Computed values

formula, space group, case, theory, remark, computed smallest valence-to-conduction band gap at the same k-point [eV], expt.
wurtzite cadmium selenide, -, "(11-20)-plane biaxial strain: +1.6%, cell clamped out of plane", B3PW91, -, 1.530, unstrained CdSe (P63mc): band gap 1.74 eV (300 K)
cubic double perovskite strontium aluminum niobate, -, "+4.5% [111] uniaxial strain, lateral dimensions fixed", M08-HX, -, 7.427, -
Al5As2Sb3, Imm2, -, evGW0@PBEsol, -, 1.423, -
SrCaHgF6, Imm2, -, LDA (VWN), -, 2.893, -
Pb4ZnS4Se, R3m, -, GGA-PBEsol, doubtful: the gap is so narrow that the bands may be crossed or inverted, 0.251, -
Zn3TeS2, I2_12_12_1, +2% (001) biaxial strain, HISS, -, 2.363, -
BaS3 (barium trisulfide), P-42_1m, fixed BaSe3 cell, mTASK, -, 2.663, "BaS3 (P-421m): optical gap 2.6 eV (give or take 0.1, at room temperature, from a Tauc plot of transmittance, on a polycrystalline film)"
SrOBr, C2/m, at 6 GPa, rVV10, -, 2.378, -
Mg3BN3 (magnesium boron nitride), P4/mmm, uniaxial strain ε = -1.2% along [001], HSE, -, 1.312, -
GaAl3AsSb3, Amm2, external pressure of 2 GPa, PBEsol+D3(BJ), doubtful: the gap is so narrow that the bands may be crossed or inverted, 0.032, -
SiC (silicon carbide), P4_2/mnm, -1.6% (001) biaxial strain, r2SCANh, -, 3.514, "unstrained SiC (3C, F-43m): smallest direct gap 6.0 eV (298 K)"
Na2Sc2S3Te, C2, on the lattice of Na2Al2S3Te, GGA-PBEsol, -, 2.436, -
GeSi5, Imm2, uniaxial strain ε = -1.5% along [010], SOGGA11-X, -, 3.404, -
Zr2Pt2SnSi, R3m, -, HSE, -, 1.857, -
monoclinic gallium(III) sulfide, Cc, -, r²SCAN, -, 2.328, band gap 3.2 eV
In2AlN3, P3m1, -1% biaxial strain in the (0001) plane, rMGGAC, -, 0.851, -